Calculated properties

[DFT (PBEsol)] Zr2Ti2Si3GeTe4 [C2, monoclinic]: volume = 20 Å³/atom
[PET-MAD-S 1.6 (machine-learned potential)] SnSi8C [R3m, rhombohedral]: volume = 19 Å³/atom
[r2SCAN+SOC] rock-salt GeS: volume = 20 Å³/atom; vs lab value: GeS (Pnma): volume 20.48 Å³/atom (diffraction)
[SevenNet-0 (machine-learned potential)] ErNiGa5 [P4/mmm, tetragonal]: volume = 18 Å³/atom
[r2SCAN+rVV10] Ta8Te3 [R-3m, rhombohedral]: volume = 20 Å³/atom
[optB88-vdW] Sb3AsSeS2 [Cm, monoclinic]: volume = 30 Å³/atom
[HSE06 hybrid DFT] Ca5MgTe5S [Cm, monoclinic], (100) biaxial strain, ε = +0.75%: volume = 30 Å³/atom
[r2SCAN+D3(BJ)] O [C2/m]: volume = 11 Å³/atom
[r2SCAN meta-GGA] AuRh7 [Fm-3m, cubic]: volume = 14 Å³/atom
[PET-OMAD-S (machine-learned potential)] W2IrRh3Al2 [Fmm2]: volume = 14 Å³/atom
[r2SCAN+D3(BJ)] SnCl3F3Si [C2/m, monoclinic]: volume = 24 Å³/atom
[DFT (PBEsol)] AgIrS2 [P-3m1, trigonal]: volume = 17 Å³/atom
[r2SCAN+rVV10] HfZr2Se3Te3 [P3m1]: volume = 28 Å³/atom
[DFT-LDA] SnTe2 [R-3m]: volume = 29 Å³/atom
[SOGGA] Mo5Sn [Cmmm, orthorhombic]: volume = 16 Å³/atom
[MACE-MPA-0 (machine-learned potential)] Ir3GaC [Pm-3m, cubic]: volume = 13 Å³/atom
[DFT (PBEsol)] CaMgPH [R-3m], +1% biaxial strain in the (0001) plane: volume = 18 Å³/atom
[MACE-MPA-0 (machine-learned potential)] Tl2MnSnTe4 [I-42m], +1% biaxial strain in the (001) plane: volume = 35 Å³/atom; vs lab value: unstrained Tl2MnSnTe4 (I-42m): volume 31.72 Å³/atom (175 K, diffraction)
[MACE-MPA-0 (machine-learned potential)] Y6In3O2 [I4/mmm, tetragonal], (001) biaxial strain, ε = +2.4%: volume = 26 Å³/atom
[r2SCAN meta-GGA] Tl2AsBi [I-42d], +1.2% biaxial strain in the (110) plane: volume = 36 Å³/atom
[DFT (PBEsol)] RhNi3Cu4 [I4/mmm, tetragonal]: volume = 11 Å³/atom
[HSE06+D3] C2H12B2N2 [P21/c, monoclinic], pressurized to 4 GPa: volume = 6 Å³/atom; vs lab value: C2H12B2N2 (P21/c) at ambient pressure: volume 7.55 Å³/atom (100 K, diffraction)
[SevenNet-l3i5 (machine-learned potential)] Ta5VCoSb [Pmm2, orthorhombic]: volume = 17 Å³/atom
[DFT (PBEsol)] PdTaF6 [Fm-3m, cubic], pressurized to 4 GPa: volume = 18 Å³/atom